Formula, Space group, Case, Theory, Conduction band minimum below the vacuum level [eV], measured
SbAsO4, P21/m, "sheet, 2 layers", r2SCAN+rVV10, 2.8, -
Te5Se, C2, "(100) surface, 5.9 Å film", DFT (LDA), 5.1, -
(001) rutile SnO₂ surface, -, 8.0 Å slab, DFT-PBEsol, 5.9, SnO2 (P42/mnm): electron affinity 4.8 eV
(001) Si-I surface, -, "hydrogen-terminated film, 6.8 Å thick", DFT (r2SCAN), 3.5, -
Ge2N2O, Cmc21, "(010) surface, 11.6 Å film", DFT-PBEsol, 4.9, -
(11-20) trigonal GaAl₂P₃ surface, "P3m1, trigonal", 7.7 Å slab, optB88-vdW, 4.4, -
Ga2NP, P3m1, "(11-20) surface, 5.3 Å film", DFT-PBEsol, 4.4, -
InI, Cmcm, "(100) surface, 7.1 Å film", DFT (r2SCAN), 3.4, -
(100) cotunnite-type BaH₂ surface, -, 9.9 Å slab, SCAN, 1.8, -
(0001) alpha-quartz SiO₂ surface, -, 9.1 Å slab, DFT-PBEsol, 4.7, SiO2 (phase not stated): electron affinity 0.9 eV
(001) rock-salt KCl surface, -, 15.6 Å slab, DFT (r2SCAN), 0.7, KCl (Fm-3m): electron affinity 0.6 eV (published photoelectric threshold minus luminescence-excitation gap)
(0001) hexagonal GeO₂ surface, -, 19.0 Å slab, PBE+rVV10L, 5.0, -